DFT results

HSE06+D3(BJ) predicts that monoclinic zirconium trisulfide in P2<sub>1</sub>/m, monoclinic (under uniaxial strain of -3% in the [010] direction) has a frequency of the lowest Γ-point optical mode (negative values denote imaginary frequencies) of 87.29 cm-1. r2SCAN+D3(BJ) predicts that rhombohedral C<sub>5</sub>N<sub>4</sub> in R3c, rhombohedral has a calculated direct gap E<sub>g</sub>,dir of 6.255 eV. r²SCAN predicts that monoclinic ordered Na<sub>0.5</sub>Li<sub>1.5</sub>BeS<sub>2</sub> in Cm, monoclinic (external pressure of 4 GPa) has a frequency of the lowest Γ-point optical mode (negative values denote imaginary frequencies) of 133.0 cm-1. r2SCAN+rVV10 gives rhombohedral MoBr<sub>6</sub> in R-3, rhombohedral (external pressure of 2 GPa) a volume per atom of 26.3 Å³ per atom. PET-OMat-S (machine-learned potential) predicts that HfTiGa2Sb2 in Imma has a modulus of rigidity (Hill average) of 35.06 GPa, a Hill Young's modulus E<sub>H</sub> of 92.10 GPa, a highest Γ-point phonon frequency of the simulation cell of 221.4 cm-1, an enthalpy of mixing ΔH<sub>mix</sub> from the P4/nmm end members TiGaSb and HfGaSb of 15.42 meV atom⁻¹, a ν<sub>VRH</sub> of 0.313 and a polycrystalline longitudinal sound velocity of 3.974 km/s. r2SCAN+rVV10 predicts that trigonal Al<sub>2</sub>B in P-3m1, trigonal has a heat of formation of 0.01 eV per atom. rVV10 predicts that beta-indium monoselenide (under uniaxial strain of -1% in the [1-100] direction) (remark: without LO-TO splitting) has a highest-frequency Γ mode without LO–TO splitting of 213 cm-1. In the lab, unstrained InSe (P63/mmc) shows a highest zone-centre phonon of 227 cm⁻¹ (micro-Raman at room temperature). r²SCAN gives tetragonal VRuHfSi<sub>2</sub> in I-4m2, tetragonal (remark: doubtful) a modulus of rigidity (Hill average) of 38.91 GPa, a Hill Young's modulus E<sub>H</sub> of 108.9 GPa, an elastic modulus C<sub>11</sub> of 232.1 GPa, an elastic modulus C<sub>12</sub> of 142.2 GPa, an elastic modulus C<sub>13</sub> of 148.7 GPa and an elastic modulus C<sub>33</sub> of 307.3 GPa. r2SCAN+D3(BJ) predicts that Ca3AsBr3 in Pm-3m has a volume per atom of 29.1 Å³ per atom. HSE gives tetragonal Sc<sub>2</sub>SbTe in P4/mmm, tetragonal (remark: doubtful: it includes the strain energy of another functional's geometry) a heat of formation of -1.23 eV per atom. HISS gives tetragonal InZnY<sub>2</sub> in P4/mmm, tetragonal a calculated energy gap of 0.00 eV. WC gives rhombohedral Sc<sub>4</sub>HgSb<sub>4</sub>S in R3m, rhombohedral (remark: doubtful: it includes the strain energy of another functional's geometry) a heat of formation of -0.43 eV per atom. GGA-PBEsol gives Li3AsO4 in I-42m an elastic modulus C<sub>33</sub> of 94.38 GPa, an elastic modulus C<sub>44</sub> of 57.08 GPa, a ν<sub>VRH</sub> of 0.270, a polycrystalline longitudinal sound velocity of 6.109 km/s, a polycrystalline shear wave velocity of 3.431 km/s and a θ<sub>D</sub> from elastic constants of 520.3 K. GGA-PBEsol gives cubic PbOsNbLi in F-43m, cubic (constrained to the LiNbOsSn lattice) a frequency of the lowest Γ-point optical mode (negative values denote imaginary frequencies) of 162.6 cm-1, an ε<sub>∞</sub> (isotropic average) of 27.11, a long-wavelength refractive index n<sub>∞</sub> averaged over polarisation directions of 5.206 and a double refraction (n<sub>e</sub> − n<sub>o</sub>) of 0.000. HSE predicts that tetragonal CuNa<sub>2</sub>RbO<sub>2</sub> in I4/mmm, tetragonal (constrained to the CsNa<sub>2</sub>CuO<sub>2</sub> lattice) has a calculated direct gap E<sub>g</sub>,dir of 3.779 eV. r²SCAN gives rhombohedral ordered Si<sub>1.5</sub>Sn<sub>0.5</sub>O<sub>3</sub> in R-3m, rhombohedral a heat of formation of -1.53 eV per atom. vdW-DF3-opt1 gives trigonal AgLaRb<sub>2</sub>I<sub>6</sub> in P-3m1, trigonal an orientationally averaged effective hole mass (harmonic average) of 0.947 m_0. GGA-PBEsol predicts that tetragonal In<sub>2</sub>Ba<sub>3</sub>O<sub>6</sub> in I4/mmm, tetragonal has a heat of formation of -2.23 eV per atom. HSE predicts that tetragonal Ru<sub>2</sub>VZr in P4/mmm, tetragonal has a N(E) within ~0.2 eV of E<sub>F</sub> of 0.821 states/eV per atom and an average Fermi velocity of 3.196 10⁵ m/s. r2SCAN50 gives cubic ordered Ba<sub>0.75</sub>Sr<sub>0.25</sub>Cl<sub>2</sub> in Pm-3m, cubic a calculated energy gap of 9.16 eV. BEEF-vdW gives cubic CoFeTiSi in F-43m, cubic a heat of formation of -0.64 eV per atom. TM predicts that orthorhombic SnCaLi<sub>2</sub>Te<sub>2</sub>Se<sub>2</sub> in Fmm2, orthorhombic has an orientationally averaged effective hole mass (harmonic average) of 0.579 m_0. SG4 predicts that ZrPdSi2 in R-3m has a basal-plane ρλ of 22.29 10⁻¹⁶ Ω m² and a c-axis resistivity scaling figure of merit (ρ<sub>0λ</sub>) of 18.74 10⁻¹⁶ Ω m². r²SCAN gives tetragonal PdNb in P4/mmm, tetragonal a volume per atom of 16.1 Å³ per atom.